{"compound": "TaNb₂C₃", "space_group": "Immm", "system": "-1% (001) biaxial strain", "method": "DFT-LDA", "theoretical band gap [eV]": 0.00}
{"compound": "rock-salt ZrO", "space_group": "Fm-3m", "method": "revPBE", "theoretical band gap [eV]": 0.00}
{"compound": "GaSn₂N", "space_group": "P6₃/mmc", "method": "LAK", "theoretical band gap [eV]": 0.00}
{"compound": "cubic CsPbBr3", "space_group": "Pm-3m", "system": "+1% uniaxial strain along [110]", "method": "GW (G0W0 from PBE)", "theoretical band gap [eV]": 2.40}
{"compound": "ZrO₂", "space_group": "Pca2₁", "method": "HSE", "theoretical band gap [eV]": 5.47, "experiment": "ZrO2 (phase not stated): band gap = 5.6 eV"}
{"compound": "ZrTiO4", "space_group": "C2/m", "method": "HSE03", "theoretical band gap [eV]": 4.78, "experiment": "ZrTiO4 (alloy, Pbcn): band gap = 3.65 eV (diffuse reflectance at room temperature)"}
{"compound": "glaserite-type Na₂BaMgP₂O₈", "space_group": "P3̄m1", "method": "HSE06@PBE", "theoretical band gap [eV]": 6.87}
{"compound": "WMoS₂Se₂", "system": "two-dimensional structure, strained +2.25% along both in-plane axes", "method": "GGA-PBEsol", "theoretical band gap [eV]": 1.34}
{"compound": "BiSbS3", "system": "sheet", "method": "HSE06@PBE", "theoretical band gap [eV]": 1.20}
{"compound": "MnCoPd₃Ni₃", "space_group": "P4̄m2", "system": "+0.5% (001) biaxial strain", "method": "GGA-PBEsol", "theoretical band gap [eV]": 0.00}
{"compound": "L12 HfRh₃", "system": "-2.4% (001) biaxial strain", "method": "rev-vdW-DF2", "theoretical band gap [eV]": 0.00, "experiment": "unstrained HfRh3 (Cu3Au type, Pm-3m): band gap = 0 eV (a metal, no gap)"}
{"compound": "TiGeO4", "space_group": "Pmmm", "system": "+2% uniaxial strain along [100]", "method": "HSE", "theoretical band gap [eV]": 2.85}
{"compound": "LiErSe₂", "space_group": "R3̄m", "system": "+2.4% (0001) biaxial strain, out-of-plane dimension fixed", "method": "GGA-PBE", "theoretical band gap [eV]": 0.00}
{"compound": "RhFe", "space_group": "Pm3̄m", "system": "fixed CoFe cell", "method": "GGA-PBE", "theoretical band gap [eV]": 0.00}
{"compound": "Hg₄SnGeSe₈", "space_group": "C2", "method": "HSE06@PBE", "theoretical band gap [eV]": 0.98}
{"compound": "cubic K₂SnCl₆", "space_group": "Fm3̄m", "system": "+1.5% (001) biaxial strain", "method": "PBE+D3(BJ)", "theoretical band gap [eV]": 2.44}
{"compound": "In₂PAs", "space_group": "P4̄m2", "system": "+2.4% shear deformation between [110] and [001]", "method": "GGA-PBEsol", "remark": "doubtful: the gap is so narrow that the bands may be crossed or inverted", "theoretical band gap [eV]": 0.03}
{"compound": "HfWMo2N4", "space_group": "C2/m", "system": "+1% biaxial strain in the (001) plane", "method": "AM05", "theoretical band gap [eV]": 0.00}
{"compound": "HfZrSnS6", "space_group": "P3m1", "system": "+2% biaxial strain in the (0001) plane", "method": "PBE+D3(BJ)", "theoretical band gap [eV]": 0.80}
{"compound": "WMo3Se5Te3", "space_group": "P3m1", "method": "r²SCAN", "theoretical band gap [eV]": 0.25}
{"compound": "TaTiWMo", "space_group": "Pmmn", "system": "+3% uniaxial strain along [100], other dimensions held", "method": "GGA-PBE", "theoretical band gap [eV]": 0.00}
{"compound": "Lu₄Ti₃O₁₂", "space_group": "R3̄", "system": "-2% (0001) biaxial strain", "method": "GGA-PBEsol", "theoretical band gap [eV]": 3.04}
{"compound": "RbLiTaNbO6", "space_group": "R3m", "method": "r²SCAN", "theoretical band gap [eV]": 3.02}
{"compound": "CuAlCl4", "space_group": "P-42c", "method": "PBE+D3(BJ)", "theoretical band gap [eV]": 2.61, "experiment": "optical gap = 4.3 eV (powder, diffuse reflectance edge)"}
{"compound": "Si₂GeO₆", "space_group": "C2", "system": "-3% (001) biaxial strain", "method": "HSE", "theoretical band gap [eV]": 6.57}
{"compound": "Cu3Au-type Pt₃In", "system": "-0.8% (111) biaxial strain", "method": "GGA-PBEsol", "theoretical band gap [eV]": 0.00, "experiment": "unstrained Pt3In (Cu3Au type, Pm-3m): band gap = 0 eV (a metal, no gap)"}
{"compound": "Ti2WRu3", "space_group": "Cmmm", "system": "-1.5% uniaxial strain along [100]", "method": "GGA-PBE", "theoretical band gap [eV]": 0.00}
{"compound": "Sc₅TiN₆", "space_group": "P3̄m1", "method": "GGA-PBEsol", "theoretical band gap [eV]": 0.00}
{"compound": "CaAgP", "space_group": "P6̄2m", "method": "HSE", "theoretical band gap [eV]": 0.22}
{"compound": "HfTiN₂", "space_group": "P4/nmm", "method": "GGA-PBE", "theoretical band gap [eV]": 0.00}
{"compound": "MgCl₂", "space_group": "P4₂/mnm", "system": "+1% (001) biaxial strain", "method": "PBEsol+D3", "theoretical band gap [eV]": 4.63, "experiment": "unstrained MgCl2 (R-3m): band gap = 9.2 eV"}
{"compound": "Sc₃In₂AlN₆", "space_group": "P3m1", "method": "B3LYP", "theoretical band gap [eV]": 3.01}